| compound | symmetry | case | method | result | observed |
|---|---|---|---|---|---|
| chalcopyrite zinc tin diarsenide | - | - | r²SCANh | magnetic moment 0.0 μB per atom | - |
| AuCd3 | P-3c1 | - | r²SCAN+rVV10 | heat of formation -0.2 eV per atom | - |
| Ag13Zn2 | P-1 | - | r²SCAN+rVV10 | heat of formation 0.0 eV per atom | - |
| Pb3CuGe5O14 | C2/c | - | r²SCAN | heat of formation -1.6 eV per atom | - |
| Ba15MnP48 | P1 | - | HSE | theoretical bandgap energy 1.9 eV | - |
| In3AsSe3 | R3m | - | r²SCANh | mean atomic volume 29 Å3/atom | - |
| SrLaN2 | C2/m | - | r²SCAN | elastic shear modulus 35 GPa; Young's modulus E 86 GPa | - |
| Zr2PS2 | R-3m | - | r²SCAN | elastic shear modulus 24 GPa; Young's modulus E 58 GPa | - |
| MgAl2O4 | P21/c | - | r²SCAN | mass density 2.89 g/cm^3; ΔE vs. competing phases 129 meV per atom; cohesive energy of the solid 6.02 eV per atom | MgAl2O4 (Fd-3m): cohesive energy 6.101 eV per atom; MgAl2O4 (spinel, Fd-3m): density 3.6 g/cm³ (296 K) |
| MgZnSn2As4 | I-4 | (110) surface | r²SCAN | γ_surf 0.7 J m-2 | - |
| AgMg2AlTe4 | I-42m | - | r²SCAN | mass density 4.45 g/cm^3; ΔE vs. competing phases 5 meV per atom; cohesive energy of the solid 3.11 eV per atom | - |
| InAlN2 | Pmc21 | Ni on the In site (Ni_In) | r²SCAN, against HSE06's band edges | donor energy level below the bottom of the conduction band 1.98 eV; acceptor energy level E_A measured from the top of the valence band 1.96 eV; distance of the deepest charge transition level from the closer band edge 0.54 eV | - |
| Ba3SnS4 | Pm-3m | - | r²SCAN | mass density 4.38 g/cm^3; ΔE vs. competing phases 87 meV per atom; cohesive energy of the solid 4.53 eV per atom | - |
| BaSnO3 (barium metastannate) | R-3 | - | r²SCAN | elastic shear modulus 40 GPa; Young's modulus E 106 GPa | BaSnO3 (Pm-3m): shear modulus 99.9 GPa (polycrystal, 95% dense, ultrasonic pulse-echo); BaSnO3 (cubic, Pm-3m): Young's modulus 244 GPa (ceramic, 298 K, about 95% dense) |
| V2IrB2(221) surface | Pnnm | - | GGA-PBEsol | γ_surf 3.1 J m-2 | - |
| PtTl | P63/mmc | - | r²SCAN+rVV10 | mass density 15.53 g/cm^3; ΔE vs. competing phases -29 meV per atom; cohesive energy of the solid 4.41 eV per atom; Fermi-level density of states 0.31 per eV per atom | - |
| Al2HfO5 | Cmcm | interstitial P atom (P_i) | r²SCAN, against HSE06's band edges | donor energy level below the bottom of the conduction band 2.51 eV; acceptor energy level E_A measured from the top of the valence band 4.30 eV; distance of the deepest charge transition level from the closer band edge 3.22 eV | - |
| LaGe3 | Cmcm | - | r²SCAN | heat of formation -0.5 eV per atom | - |
| alpha-lithium metagallate | - | - | r²SCAN | mass density 5.12 g/cm^3; ΔE vs. competing phases 34 meV per atom; cohesive energy of the solid 4.68 eV per atom | LiGaO2 (orthorhombic, point group mm2, Pna21): density 4.187 g/cm³ (single crystal) |
| CaDy2Te4 | P2/m | - | r²SCAN | mass density 5.98 g/cm^3; ΔE vs. competing phases 12 meV per atom | CaDy2Te4 (rhombohedral): density 6.08 g/cm³ |
| BiIn3S4 | Cc | - | HSE | theoretical bandgap energy 1.2 eV | - |
| La2Au12Ga7 | P-3 | - | r²SCAN | heat of formation -0.4 eV per atom | - |
| Co3InSn2 | P6/mmm | - | the RPA on formation and cohesion (on r²SCAN's orbitals) | RPA atomization energy per atom 3.64 eV per atom | - |
| Cd8Te7S | F-43m | - | HSE | theoretical bandgap energy 1.3 eV | - |
| TiTa2N(210) surface | P4/nmm | - | r²SCAN | vacuum work function 3.8 eV | - |
| wurtz-stannite Cu2CdSiS4 | - | face: (0 1 0), atoms: as cut | a search for surface states (r²SCAN) | theoretical portion of the bandgap spanned by surface states 0.00 eV; theoretical extension of filled surface states into the gap from the valence band edge 0.00 eV; theoretical in-gap extent of unoccupied surface states below the bulk CBM 0.00 eV | - |
| Sr24Hf3MoO32 | P4/mmm | - | r²SCAN | heat of formation -3.1 eV per atom | - |
| PbMgCdO4(001) surface | P4122 | - | HSE06, as a correction to r²SCAN+rVV10 | HSE06-calculated ionization energy (IE) 6.84 eV; HSE06 electron affinity of the most stable surface 4.72 eV | - |
| Ba11Sr4CaO16(001) surface | I4/mmm | - | r²SCAN | γ_surf 0.4 J m-2 | - |
| MgHg4Te5 | I-4 | - | r²SCAN | heat of formation -0.4 eV per atom | - |
| PbO2 (plumbic oxide) | Pnma | pH: 7 | a Pourbaix diagram (r²SCAN, with tabulated energies of ions and oxides) | energy above the Pourbaix hull at pH = 7 and E = 1.23 V 0.06 eV per atom; fraction of non-O, non-H atoms dissolved or released as gas at pH 7 and 1.23 V 100 %; volume of O-bearing solid corrosion products normalized to the volume of material consumed (pH 7, 1.23 V) 0.0 | - |
| La2NiO4 | Cmce | (100) surface | the study of adsorption in HSE06 (starting from r²SCAN's structures) | E_ads of OH (HSE06) 0.23 eV | - |